Calculated properties

Measurements on unstrained Bi2GeTe4 (R-3m) find a band gap of 0.2 eV.
Task: estimate the SCAN+rVV10 result for Bi$_{2}$GeTe$_{4}$ in R$\bar{3}$m, No. 166 (constrained to the SnBi$_{2}$Te$_{4}$ lattice).
Answer: theoretical energy band gap 0.6 eV

Q: What does revTPSS give for AsCsNa$_{2}$ in R3m, No. 160 (remark: doubtful: it includes the strain energy of another functional's geometry)?
A: The E$_{f}$ is -0.4 eV atom⁻¹.

Q: What does HSE06 give for TiMnRhGe in F-43m?
A: The E$_{f}$ is -0.4 eV atom⁻¹.

When NNbO2Sr (phase not stated) is measured, the band gap is 1.8 eV.
Task: estimate the PBEsol+DMFT result for NNbO$_{2}$Sr in P4mm, No. 99.
Answer: theoretical energy band gap 2.4 eV

Q: What does r2SCAN give for Al$_{3}$C$_{4}$Si$_{2}$Ti$_{3}$ in P$\bar{3}$m1, No. 164?
A: The volume is 12 Å^3/atom.

Task: estimate the DSH result for FLi$_{2}$O$_{2}$Sc in P$\bar{3}$m1, No. 164.
Answer: theoretical energy band gap 7.9 eV

Q: What does r2SCAN give for AsGa$_{2}$InN$_{2}$ in P3m1, No. 156 (10 GPa)?
A: The relative change in volume ΔV/V$_{0}$ is -7.234 %.

Task: estimate the r2SCAN+SOC result for Pd3PtAg2S6 in P-3m1 (at 8 GPa).
Answer: volume 17 Å^3/atom